Computed values

Si-site Sb at the (113) twin boundary in the C54 phase of TiSi₂, one solute atom per 0.72 nm², with a the shortest axis and c the longest by r2SCAN (remark: not checked against measurements; the fracture surfaces are metastable) => Rice-Wang change in work of separation per solute atom, solute at its most stable site on either fracture surface (negative if embrittling) -1.41 eV, Δ(2γ_int), solute at its most stable site on either fracture surface -0.32 J/m², fracture-surface segregation energy, lowest over the sites of both surfaces, relative to substitutional solute in bulk TiSi₂ (negative = attractive) -2.25 eV
polar orthorhombic (Pca21) ZrO2 with Gd on 6.25% of the cation sites, Ti on 3.12% of the cation sites and compensating vacancies on 1.56% of the O sites, stress-free, one quasi-random Zr29Gd2TiO63 cell, lowest unconstrained path found for polarization reversal in 32 formula units by r2SCAN (remark: not checked against measurements) => ΔEsw (switching barrier) 13.5 meV per formula unit
a free-standing (001) film of 13 cation layers cut from rutile (P42/mnm) GeO2, bare by r2SCAN+rVV10 (remark: not checked against measurements) => mean bond length in cation plane 1 from each surface, averaged over both sides 1.792 Å, mean bond length in cation plane 2 from each surface, averaged over both sides 1.934 Å, mean bond length in cation plane 3 from each surface, averaged over both sides 1.887 Å, mean bond length in cation plane 4 from each surface, averaged over both sides 1.894 Å, mean bond length in cation plane 5 from each surface, averaged over both sides 1.885 Å, mean bond length in cation plane 6 from each surface, averaged over both sides 1.890 Å
CH3 adsorbed on Ru(10-11) by RPBE//rev-vdW-DF2 (remark: the same calculation in rev-vdW-DF2 missed its lab check on binding energies) => ΔG_ads (harmonic approximation, 200 °C, 10 Pa) -0.75 eV, ΔG_ads (harmonic approximation, 300 °C, 10 Pa) -0.50 eV, ΔG_ads (harmonic approximation, 400 °C, 10 Pa) -0.26 eV
amorphous WO₃ surface (4.1 OH nm⁻²) representing the native oxide on W compared with the amorphous HfO₂ surface (6.7 OH nm⁻²), initial uptake of MoO2Cl2 after the inhibitor (dimethylamino)trimethylsilane (100 Pa; a full layer wherever it stays), precursor at 10 Pa by transition-state theory on rev-vdW-DF2//r2SCAN+rVV10 (no better than guessing on published processes) (remark: this method missed its lab check on sticking probabilities; first steps on ideal surfaces, not a film's selectivity; one patch of a glass that a learned potential made; this approach missed its lab check on selectivity; uptake on oxidised W is rough) => decimal log of the ratio of uptake rates on oxidized W and on HfO₂ at 250 °C -12.4
solid Zr(C8H14NO2)2(OiPr)2 (C8H14NO2 has SMILES CCN(CC)C(=O)C=C(C)[O-]), molecular crystal, space group P21/c, 4 formula units per primitive cell by rev-vdW-DF2 => Zr-O bond length (avg.) 2.099 Å, nearest C–H distance between neighboring molecules 2.78 Å, shortest H···H contact between neighboring molecules 2.23 Å, nearest O–H distance between neighboring molecules 2.58 Å, nearest Zr–C distance between neighboring molecules 4.13 Å
gas-phase ion-pair formation e⁻ + MgEt(NH2) → Mg(NH2)⁻ + C2H5⁺ + e⁻ by r2SCAN-D4//ωB97X-D3(BJ) (remark: not checked against measurements) => 0 K thermochemical threshold energy 9.47 eV
Li2AuSn2 (I41/amd), r2SCAN structure by r2SCAN + Boltzmann transport with a constant mean free path (remark: this method missed its lab check) => ordinary Hall effect (OHE) coefficient in a weak a-axis magnetic field at 295 K (negative for electrons) 7.57 ×10⁻¹⁰ m³/C, ordinary weak-field Hall coefficient at 295 K with the field along the c axis (negative for electron-like carriers) 3.04 ×10⁻¹⁰ m³/C, direction-averaged ordinary low-field Hall coefficient RH at 295 K (negative for electrons) 6.06 ×10⁻¹⁰ m³/C
two-atom system of uncharged Zr and Nb in free space, lowest electronic state found, relative to the separate atoms by scalar-relativistic MP2 (remark: not checked against measurements) => potential energy of interaction with the atoms 0.3 Å apart 10004.9 eV, potential energy of interaction with the atoms 0.5 Å apart 2425.5 eV, potential energy of interaction with the atoms 0.6 Å apart 1342.0 eV, potential energy of interaction with the atoms 0.7 Å apart 805.0 eV, potential energy of interaction with the atoms 0.8 Å apart 498.2 eV, potential energy of interaction with the atoms 0.9 Å apart 307.4 eV
amorphous In-Ga-Zn-O (In:Ga:Zn = 5:1:3), O atom (bonded to 3 In and 1 Zn at 2.08 to 2.35 Å), defect-free, quenched sample 2 by r2SCAN (remark: such values missed their lab check; a learned potential made the glass; the sign means little, as η is near 1) => ¹⁷O quadrupolar coupling constant C_Q -2.67 MHz, asymmetry ηQ of the quadrupole coupling tensor 0.94
gas-phase dissociation AlH3(NMe3) → AlH2(NMe3) + H by r2SCAN-D4//ωB97X-D3(BJ) (remark: not checked against measurements) => bond strength (BDE, 0 K) 3.58 eV
Ta₅P₃ (#62) by r2SCAN+rVV10//rev-vdW-DF2 (remark: not checked against measurements) => harmonic formation enthalpy at 298 K relative to solid Ta and black P -0.856 eV per atom
wurtzite ZnO with 8.33% Be on the cation sublattice, (0001) film at -1% biaxial strain, one quasi-random Zn44Be4O48 cell by r2SCAN+rVV10 (remark: not checked against measurements) => cell parameter a 3.146 Å, lattice parameter c 5.174 Å
random fcc Au₀.₉₁₇Pt₀.₀₈₃ alloy with an intrinsic stacking fault on (111), without segregation by RPBE on r2SCAN geometries (remark: the same calculation in r2SCAN missed its lab check) => areal fault energy 42.3 mJ/m²
O⁺ fragment ion production via e⁻ + ZrOF₂ → ZrF₂ + O⁺ + 2e⁻ in the gas phase by r2SCAN-D4//ωB97X-D3(BJ) (remark: not checked against measurements; a ground state's spin is unsure) => 0 K thermochemical threshold energy 21.16 eV
anatase TiO₂ co-doped with 1 In on Ti and 1 Cl on O sites per 8 formula units, lowest arrangement found, stress-free, space group P1 by r2SCAN+rVV10 (remark: not checked against measurements; functionals give different forms of the anatase cell) => shortest crystallographic axis length 3.734 Å, intermediate unit-cell dimension 4.337 Å, longest cell parameter 9.341 Å, unit-cell volume per formula unit (V/Z) 37.81 Å³, Δr_max from ideal atomic positions 0.64 Å
gas-phase reaction Hf(MeCp)2Me(OMe) + NH3 → Hf(MeCp)Me(NH2)(OMe) + MeCpH by PBE0-D3(BJ) (remark: not checked against measurements) => ΔH_298K for the reaction 68.2 kJ mol⁻¹, entropy of reaction at 298 K and 1 bar 58 J/(mol K)
amorphous Ga2O3, O atom (of a hydroxyl; neighbours Ga at 1.86 Å (which has 4 O), Ga at 1.96 Å (5 O); H at 0.994 Å; 0.99 Å from the defect) at interstitial H (charge +1; as a hydroxyl; nearest metals Ga at 2.4 Å, Ga at 2.5 Å, Ga at 2.6 Å, Ga at 2.7 Å and Ga at 3.2 Å), 1 eV broadening, energy scale calibrated to ZnO's measured peak by r2SCAN with a full core hole (remark: such values missed their lab check; a learned potential made the glass) => O K-edge absorption onset at a cross section of 0.25 Mb 534.26 eV, O K-edge XAS centroid (528–548 eV) 539.72 eV, O K-edge XAS peak position (1st of 2 peaks) 536.0 eV, hν at the 2nd of 2 O K-edge absorption maxima 539.0 eV
cubic BN, nitrogen interstitial, charge -1, D2d symmetry by r2SCAN => d(N–N) at the defect 1.310 Å, total spin moment m_spin 0 Bohr magnetons
CNH* → NH* + C* on Si-terminated NbSi₂(101̄2) by harmonic transition-state theory on rev-vdW-DF2 (remark: this method missed its lab check on barriers) => base-10 logarithm of the forward reaction rate constant in s⁻¹ at 200 °C 0.2, base-10 logarithm of the forward reaction rate constant in s⁻¹ at 300 °C 2.6, base-10 logarithm of the forward reaction rate constant in s⁻¹ at 400 °C 4.2
surface reaction CH₂CHCH₂(ads) + O(ads) → CH₂CHCH(ads) + OH(ads) on Rh(111) by optB88-vdW//rev-vdW-DF2 (remark: not checked against measurements) => ΔEr (each adsorbed species calculated separately) 0.43 eV
orthorhombic Co₂P by rev-vdW-DF2 (remark: a lower electronic state may exist) => mean atomic volume 10.5 Å3/atom; vs lab value: volume = 10.92 Å³/atom (diffraction)
N_O in a-InGaZnO₄, at an O site originally bonded to Ga at 1.89 Å, Zn at 2.02 Å, In at 2.18 Å, Fermi level at the conduction band minimum, against ½N2 and ½O2 by r2SCAN (remark: a learned potential made the glass; not checked against measurements, and a related check on crystals missed; one site in one model) => defect formation energy E^f[X^q] for q = +1 5.73 eV, defect formation energy E^f[X^q] for q = -1 3.90 eV
AlRh (#221), brittle cleavage parallel to the (111) crystallographic plane, cut between atomic planes 0.86 Å apart, with Al outermost on one side and Rh on the other by r2SCAN+rVV10 on r2SCAN geometries (remark: not checked against measurements) => relaxed work of separation W_sep in the 1×1 surface cell (both surfaces combined) 5.47 J/m², sum of the unrelaxed surface energies of the two cleavage faces (γ1 + γ2) 5.83 J/m², rigid-block cohesive strength estimated at the separation of maximum traction in r2SCAN 32.1 GPa